Calculated properties

crystal, space group, measured, functional, result
MnFe4B2P, "I4/mcm, tetragonal", "MnFe4B2P (alloy, tetragonal Cr5B3 type, I4/mcm): saturation moment per atom 0.9387 μB (5 K, SQUID magnetometry)", r²SCAN+SOC, MCA constant -0.48 MJ/m³; magnetocrystalline anisotropy (MCA) -0.047 meV per magnetic atom; total spin magnetisation (μ₀M_spin) 1.68 T
Fe-Pd-Pt compound Fe4PdPt3, "Pmmm, orthorhombic", -, r²SCAN, volume scaling exponent of the magnetic moment 0.35; inverse volume compressibility 208 GPa
sodium actinium niobium oxide (NaAc2NbO6), "P2_1/c, monoclinic", -, r²SCAN, principal EFG component Vzz at the Nb site 1.87 ×10²¹ V/m²; ηQ(Nb) 0.67; magnitude of CQ(Nb) 14.5 MHz; frequency of the uppermost Nb NQR line 2.32 MHz
Y-Zr compound YZr3, "Pmmn, orthorhombic", -, r²SCAN, lowest of the three principal unscreened plasma energies 2.64 eV; lowest volume plasmon energy Ep 9.28 eV; plasmonic quality factor −ε1/ε2 at 633 nm 0.08; opaque-surface solar absorptance α_sol 39 %; daylight transmittance of a 10 nm film 18 %; width of the hyperbolic frequency range 0.00 eV
C18H17BrO4, P-1, -, r²SCAN+rVV10 shifted to the HSE06 gap, refractive index n (λ → ∞) 1.89; clamped-ion dielectric permittivity ε(∞) 3.57; refractive index at 589 nm 2.05; birefringence in the long-wavelength limit 0.660; birefringence (λ = 589 nm) 0.966; energy at which direct absorption first reaches 1 per micrometre 2.89 eV
Sr-Pd-Cu-Sn compound SrPd4CuSn2, "R-3m, rhombohedral", -, r²SCAN, theoretical electronic band gap 0.00 eV
B2 CaTl, -, -, r²SCAN, second-order elastic constant C11 50.2 GPa; second-order elastic constant C12 30.3 GPa; second-order elastic constant C44 31.9 GPa
calcium cobalt iridium oxide (Ca3CoIrO6), "C2/c, monoclinic", -, HSE, theoretical electronic band gap 1.71 eV